First-principles data

When rhombohedral ordered Sn0.875Si0.125 in R3m is calculated with r²SCAN, the V/N is 33.3 Å³ per atom. We ran PET-OMAD-S (machine-learned potential) on GeSi5 in Imm2 and found that its V/N is 20.4 Å³ per atom. When Ni5Sn in Cmmm is calculated with r²SCAN, the V/N is 11.9 Å³ per atom. We ran HISS on L11 PtAg and found that its V/N is 16.0 Å³ per atom. When NiPtO3 in R-3 is calculated with PBEsol, the V/N is 10.3 Å³ per atom. When MgCdRh2Ge in Cm is calculated with r²SCAN, the V/N is 17.2 Å³ per atom. We ran r2SCAN+SOC on tetragonal Ta8Pd in I4/mmm (at 3 GPa) and found that its V/N is 17.4 Å³ per atom. We ran PBEsol on tetragonal Nb4CuIn in I422 and found that its V/N is 17.4 Å³ per atom. We ran EAM (force field) on trigonal NiAl in P3m1 (remark: doubtful: it relaxed to a cell whose proportions differ from the given one's by over 8%) and found that its V/N is 13.7 Å³ per atom. Experiment gives NiAl (Pm-3m) a volume of 11.96 Å³/atom (diffraction). When rhombohedral Ga3AlB3N7 in R3m (at 12 GPa) is calculated with PBEsol, the V/N is 8.5 Å³ per atom. When SnGe3C2 in P3m1 (at 5 GPa) is calculated with r2SCAN-L, the V/N is 16.4 Å³ per atom. We ran MACE-MPA-0 (machine-learned potential) on monoclinic NiRu3 in C2/m and found that its V/N is 13.3 Å³ per atom.